HSE06 hybrid DFT gives Al3 As2 In2 Sb3 in Cm a theoretical band gap E_g of 1.3 eV.
PBEsol+DMFT gives Ni1 O1 in R-3m (+1.5% uniaxial strain along [1-100], other dimensions held) a largest local d moment surviving at long times in the paramagnet of 1.881 μB and a largest unscreened (instantaneous) d-shell local moment of 1.911 μB.
DFT-LDA predicts that C6H10F6N2Si in P2/c (at 2 GPa) has a direction-averaged hole mass m_h (harmonic mean) of 3.509 m₀.
rVV10 predicts that C5H12Cl2N4OZn in P-1 (at 3 GPa) (remark: without LO-TO splitting) has a maximum zone-center phonon frequency (no LO-TO splitting) of 3430 1/cm.
r2SCAN+rVV10 gives Na2MnF6 in P-31m (spins alternating (10-10) planes) a volume per atom of 12 Å³ per atom.
DFT (PBEsol) gives As1 C2 Ga1 Nb4 in P-6m2 an electronic density of states near the Fermi level (within about 0.2 eV) of 0.349 states/eV per atom.
HLE17 gives Ca1 Cl6 Ti1 in R-3 a theoretical minimum direct energy gap of 2.156 eV.
AM05 gives tetragonal CaTiO3 in I4/mcm (+0.75% uniaxial strain along [110]) (remark: doubtful) an effective mass of electrons of 0.74 m₀.
DFT (PBEsol) predicts that Ir8 Ni3 in C2/m (+1.5% uniaxial strain along [001]) has an electronic density of states near the Fermi level (within about 0.4 eV) of 1.196 states/eV per atom, an E_strain of 3.107 meV atom⁻¹ and a uniaxial stress σ (positive in tension) of 5.138 GPa.
GFN1-xTB (tight binding) predicts that Ag3 Br8 Cu1 in R-3m (at 1 GPa) has a theoretical band gap E_g of 0.0 eV.
MACE-MPA-0+D3(BJ) (machine-learned potential) predicts that stibnite Sb2S3 has a volume per atom of 24 Å³ per atom. In experiments on it, the volume is 24.22 Å³/atom (128 K, diffraction).
PBEsol+DMFT predicts that Ag1 In2 Mn1 Te4 in I-42m (-1.5% biaxial strain in the (001) plane) has a largest local d moment surviving at long times in the paramagnet of 3.906 μB and a largest unscreened (instantaneous) d-shell local moment of 3.970 μB.
HISS predicts that CH4N2S in P2_1/c has a theoretical minimum direct energy gap of 6.148 eV and a direction-averaged hole mass m_h (harmonic mean) of 2.800 m₀.
MACE-MPA-0 (machine-learned potential) predicts that Bi1 Gd1 La1 O2 in P4/mmm has an elastic stiffness coefficient c44 of 18.93 GPa, a Hill-averaged Poisson ratio of 0.305, a polycrystalline longitudinal sound velocity of 3.433 km/s, a S-wave velocity of the polycrystalline material of 1.817 km/s and a Debye temperature Θ_D from the average sound velocity of 214.3 K.
rev-vdW-DF2 predicts that C2 Mg1 in P4_2/mnm has a bulk modulus B of 82 GPa.
r2SCAN meta-GGA gives Ag4 Sr1 Zn1 in P-6m2 (+2% biaxial strain in the (0001) plane) an E_strain of 5.226 meV atom⁻¹ and a mean in-plane normal stress in the tension-positive convention of 1.805 GPa.
r2SCAN meta-GGA gives Cd4 Cs2 K1 P4 Rb1 in C2/m a direction-averaged hole mass m_h (harmonic mean) of 0.136 m₀.
RPA@r2SCAN gives BaSiAs2O8 in C2/m an enthalpy of formation of -2.2 eV atom⁻¹.
HSE06 hybrid DFT predicts that Ga2 O7 Ti2 in C2/m has a theoretical minimum direct energy gap of 4.948 eV.
HSE06+D3 gives C18H4F4N4S4 in P-1 (at 2 GPa) a cell parameter a of 5.601 Å, a lattice constant b of 7.813 Å, a lattice parameter c of 9.136 Å, a volumetric mass density of 2.100 g/cm^3, a ⟨d_NN⟩ of 1.316 Å and an average distance from the F site to the atoms in its nearest-neighbour shell of 1.338 Å. Experimentally, C18H4F4N4S4 (P-1) has a = 3.855, b = 6.64, c = 16.61 Å (single crystal, single-crystal X-ray diffraction, on the paper's own axes).
DFT (PBEsol) gives breathing pyrochlore CuInCr4Se8 (spins tetrahedral) a maximum spin magnetic moment on a single atom of 2.786 μB and an energy relative to the ferromagnetically initialized state of 33.49 meV per Cr atom.
DFT (PBEsol) predicts that SrWF6 in P312 has a volume per atom of 17 Å³ per atom.
DFT (PBEsol) predicts that CrB-type YGe in Cmcm has an electronic density of states near the Fermi level (within about 0.2 eV) of 0.491 states/eV per atom, an average band velocity magnitude at E_F of 4.634 10⁵ m/s, a Voigt–Reuss–Hill shear modulus of 59.05 GPa, an E_VRH of 144.5 GPa, a Hill-averaged Poisson ratio of 0.223 and a polycrystalline longitudinal sound velocity of 5.217 km/s.
r2SCAN meta-GGA predicts that Hf4 S6 Se4 Zr1 in P3m1 (at 2 GPa) has a theoretical minimum direct energy gap of 1.527 eV.
DFT (PBEsol) gives Cd3 Mg1 S2 Se1 Te1 in Pm an effective mass of electrons of 0.12 m₀.
DFT (PBEsol) predicts that Cl3 K1 Ni1 in Pm-3m (on the lattice of KHgCl3) has a net magnetization of 0.4 μB per atom.
rev-vdW-DF2 gives O3 Sb2 in Cmcm an enthalpy of formation of -1.2 eV atom⁻¹. In the lab, Sb4O6 (solid II) shows a formation enthalpy of -1440.6 kJ/mol (298 K).
r2SCAN meta-GGA predicts that Ni1 Pd1 Zn10 in Imm2 (+2.25% uniaxial strain along [010], other dimensions held) has an electronic density of states near the Fermi level (within about 0.4 eV) of 0.278 states/eV per atom, an E_strain of 4.193 meV atom⁻¹ and a uniaxial stress σ (positive in tension) of 4.318 GPa.
HSE06 hybrid DFT gives Ca1 Cu4 Mg1 Sb4 Sr2 in C2/m (-0.5% biaxial strain in the (001) plane) a theoretical band gap E_g of 0.0 eV.
DFT (PBEsol) gives WC-type NbN in P-6m2 (+4.5% shear strain between [0001] and [11-20]) a theoretical band gap E_g of 0.0 eV. Experimentally, unstrained NbN (δ, cubic, Fm-3m) has a band gap of 0 eV (a metal, no gap).
r2SCAN meta-GGA predicts that Al4 Ca2 O9 Sr1 in R32 has an effective mass of electrons of 0.75 m₀.
DFT-LDA predicts that F6 Ga1 H6 In1 N2 in Cm has a theoretical minimum direct energy gap of 4.752 eV.